Compound & Symmetry & System & Method & Remark & Result & experiment \\
\hline
monoclinic Sr24RhSi7O8 & Pm, #6 & - & r2SCAN+rVV10 & the magnetic order is undecided & net magnetization 0.03 Bohr magnetons per atom & - \\
HfGe7O16 & P2 & - & r2SCAN meta-GGA & - & bulk modulus B_0 15 GPa & - \\
triclinic CdGe15F32 & P1, #1 & - & r2SCAN+D4 & - & crystal density 3.95 g/cm3; E_hull (compound itself excluded from the hull) 27 meV per atom & - \\
monoclinic Rb3Ca2NbO6 (rubidium calcium niobium oxide) & C2/m, #12 & - & r2SCAN+U ΔSCF, scaled to measurement & - & estimated E_abs (Ce³⁺, lowest 4f→5d) 2.10 eV & - \\
orthorhombic Ca4(CN2)N2 & Pnma, #62 & - & HSE06 hybrid DFT & - & computed minimum direct band gap 2.65 eV; crystal density 2.70 g/cm3; E_hull (compound itself excluded from the hull) 42 meV per atom & - \\
triclinic Al23VTe12S24 & P1, #1 & - & r2SCAN meta-GGA & - & crystal density 3.18 g/cm3; E_hull (compound itself excluded from the hull) 19 meV per atom; energy of cohesion 4.11 eV atom⁻¹ & - \\
orthorhombic FeVW6Se16 (iron vanadium tungsten selenide) & Pmm2, #25 & - & r2SCAN+rVV10 & - & net magnetization 0.04 Bohr magnetons per atom & - \\
Ge2SeS & P21/m & - & the study of doping limits (r2SCAN+rVV10, against HSE06's band edges) & - & E_C − E_F at the n-type doping limit 0.62 eV & - \\
hexagonal boron monosulfide & P-62c, #190 & - & r2SCAN+D4 & - & crystal density 2.51 g/cm3; E_hull (compound itself excluded from the hull) 14 meV per atom & - \\
rhombohedral CaMgSe2 (calcium magnesium selenide) & R-3m, #166 & - & r2SCAN meta-GGA & - & r2SCAN high-frequency relative permittivity 5.46 & - \\
Ti4NbSe8 & P-3m1 & - & r2SCAN meta-GGA & - & crystal density 5.43 g/cm3; E_hull (compound itself excluded from the hull) 48 meV per atom; energy of cohesion 4.74 eV atom⁻¹; DOS(E_F) 0.45 per eV per atom & - \\
monoclinic NaLi2BO3 & P21/m, #11 & V_{O} center & the study of a defect (r2SCAN, against HSE06's band edges) & - & energy of formation of the defect with the Fermi energy at the gap centre, in the growth limit that favours it 1.40 eV & - \\
orthorhombic CeThZr4N8 (cerium thorium zirconium nitride) & Amm2, #38 & - & r2SCAN meta-GGA & - & formation energy per atom -1.80 eV atom⁻¹ & - \\
monoclinic AlReO4 (aluminum rhenium oxide) & C2/m, #12 & - & r2SCANh & - & mean atomic volume 9.7 Å^3/atom & - \\
monoclinic Na2BaGeSb2(PO4)6 & C2/m, #12 & - & r2SCAN meta-GGA & - & net magnetization 0.00 Bohr magnetons per atom & - \\
trigonal RbNa2In(PO4)2 & P-3, #147 & - & r2SCAN+rVV10 & - & crystal density 3.99 g/cm3; E_hull (compound itself excluded from the hull) -5 meV per atom; energy of cohesion 4.95 eV atom⁻¹ & - \\
triclinic LiGeSeS & P-1, #2 & - & HSE06 hybrid DFT & - & computed minimum direct band gap 2.44 eV; computed band gap with SOC 2.42 eV; crystal density 3.44 g/cm3; E_hull (compound itself excluded from the hull) 28 meV per atom & - \\
orthorhombic MgBe3Te2Se2 & Pmn21, #31 & - & r2SCAN meta-GGA & - & crystal density 4.36 g/cm3; energy of cohesion 3.63 eV atom⁻¹ & - \\
monoclinic diantimony pentoxide & P21, #4 & - & HSE06 hybrid DFT & - & mean atomic volume 12.5 Å^3/atom & Sb2O5 (C2/c): volume 11.37 Å³/atom (diffraction) \\
TiB & Cmcm & - & r2SCAN meta-GGA & - & E_hull (compound itself excluded from the hull) 5 meV per atom; DOS(E_F) 0.46 per eV per atom & - \\
RhZr2Te6 & P-3m1 & (0001) surface & r2SCAN meta-GGA & - & surface energy per unit area 0.06 J m-2 & - \\
orthorhombic Sc2B3C & Cmcm, #63 & - & r2SCAN meta-GGA & - & mean atomic volume 10.4 Å^3/atom & - \\
Ru3Ga & Pmma & - & DFT-LDA & - & modulus of elasticity in shear 114 GPa; E 304 GPa & - \\
Bi4Ti3O12 & Pc & - & r2SCAN meta-GGA & - & separation between the self-trapped electron level and the bottom of the conduction band 0.74 eV; electron self-trapping energy 0.25 eV & - \\
orthorhombic MgNiGeO4 & Imma, #74 & ion: O, by: vacancy, directions: 1 & r2SCAN+U (on a learned potential's structures, which DFT didn't relax again where its forces were small, with any size correction from that potential's own relaxations) & - & migration energy for vacancy-mediated O diffusion along the most favorable pathway 1.25 eV & - \\
rhombohedral LaCeAl2O6 (lanthanum cerium aluminum oxide) & R32, #155 & - & r2SCAN+U & - & computed E_g 1.96 eV & - \\
alpha-gallia & R-3c, #167 & gap: HSE06 & the Bethe-Salpeter equation (on r2SCAN's bands, from HSE06's gap) & - & energy of the lowest optically active exciton (with E_g from HSE06) 4.63 eV & - \\
trigonal Yb2C (ytterbium carbide) & P-3m1, #164 & - & r2SCAN meta-GGA & - & mean atomic volume 23.2 Å^3/atom & - \\
trigonal SrVTeO6(10-12) surface & P312, #149 & - & r2SCAN meta-GGA & may be polar & surface energy per unit area 0.64 J m-2 & - \\
Sm3Y2Pt2Pb & I-42m & - & r2SCAN meta-GGA & - & bulk modulus B_0 65 GPa & - \\
monoclinic RuOsP4 (ruthenium osmium phosphide) & P2/m, #10 & - & HSE06 hybrid DFT & - & computed E_g 1.18 eV & - \\
orthorhombic Cd14GeTe16 & Pmm2, #25 & - & r2SCAN+rVV10 & without LO-TO splitting & highest optical phonon frequency at Γ 235 cm⁻¹ & - \\